First-principles data

Al₅P₄Sb (space group Imm2) | r²SCAN | atomic volume 22 Å³ per atom
URu2Si2 (space group I4/mmm) | SevenNet-l3i5 (machine-learned potential) (remark: not the ground state) | atomic volume 16 Å³ per atom; vs observed: volume 17.16 Å³/atom (diffraction)
Ag₄AlGa₃Te₈ (space group Cm) | PET-OMat-S (machine-learned potential) | atomic volume 32 Å³ per atom
La₂Rh₂In (space group P4/mbm) | GGA-PBEsol | atomic volume 23 Å³ per atom
TiSn₂TaSe₅S₃ (space group Pm) | rev-vdW-DF2 | atomic volume 24 Å³ per atom
MoRh₂Zn (space group P4/mmm) | PET-OMAD-S (machine-learned potential) | atomic volume 14 Å³ per atom
Sc₈Se₆Te₃S₃ (space group P2/m) | MACE-MPA-0+D3(BJ) (machine-learned potential) | atomic volume 24 Å³ per atom
Fe₃AlGe (space group R3̄m) | r²SCAN (remark: doubtful) | atomic volume 14 Å³ per atom
SrAgBiSe₃ (space group P2₁/m) | PET-MAD-S 1.6 (machine-learned potential) | atomic volume 28 Å³ per atom
InGaAl₂S₆ (space group R3) | GGA-PBEsol | atomic volume 18 Å³ per atom
RbSc₅Te₂Se₆ (space group Cm) | PET-OMat-S (machine-learned potential) | atomic volume 28 Å³ per atom
Ti2RhPtAg2Al2 (space group P-4m2) | r2SCAN+SOC | atomic volume 15 Å³ per atom
Mg₃Ge₂ (space group P4/mbm) | TM | atomic volume 19 Å³ per atom
BaCaZnP2 (space group Cmc21) | PET-OMat-S (machine-learned potential) | atomic volume 25 Å³ per atom
Rb2NaRhCl6 (space group P-3m1) | r²SCAN | atomic volume 28 Å³ per atom
fergusonite LuNbO₄ | GGA-PBEsol | atomic volume 12 Å³ per atom
AgInHfS₃ (space group Cmcm) | MACE-MPA-0 (machine-learned potential) | atomic volume 24 Å³ per atom
Ta₂Mn (space group I4/mmm) | GGA-PBEsol | atomic volume 15 Å³ per atom
LaLu₃Ni₄Sn₂ (space group Amm2) | GGA-PBEsol | atomic volume 19 Å³ per atom
Mg3HgSe3Te (space group Pm) | GGA-PBEsol | atomic volume 28 Å³ per atom
Ga₄Al₄TeSe₃S₄ (space group P3m1) | HSE06+D3 | atomic volume 24 Å³ per atom
MgTl₂SiTe₃Se (space group Cm) | AM05 | atomic volume 31 Å³ per atom
Pd₄Au₃ (space group Immm) | r²SCAN | atomic volume 16 Å³ per atom
Pb₂SnSe₃ (space group C2/m) | PET-OMAD-S (machine-learned potential) | atomic volume 28 Å³ per atom
BaY₃Ru (space group P6₃/mmc) | PET-OMAD-S (machine-learned potential) | atomic volume 32 Å³ per atom
wolframite-type InVO₄ | HSE06 | atomic volume 11 Å³ per atom; vs observed: InVO4 (Cmcm): volume 13.53 Å³/atom (diffraction)
ScTiCo₄Ga₆ (space group Amm2) | r²SCAN | atomic volume 14 Å³ per atom
CdZnS₂ (space group Cm) | GGA-PBEsol | atomic volume 22 Å³ per atom
Cd4O2SeS (space group I-4) | r²SCAN | atomic volume 21 Å³ per atom
Hf2MnB2 (space group P4/mbm) | r²SCAN | atomic volume 12 Å³ per atom
HfZrO4 (space group Pmn21) | GGA-PBEsol | atomic volume 10 Å³ per atom
Cd₄S₃Se (space group Pmn2₁) | GGA-PBEsol | atomic volume 26 Å³ per atom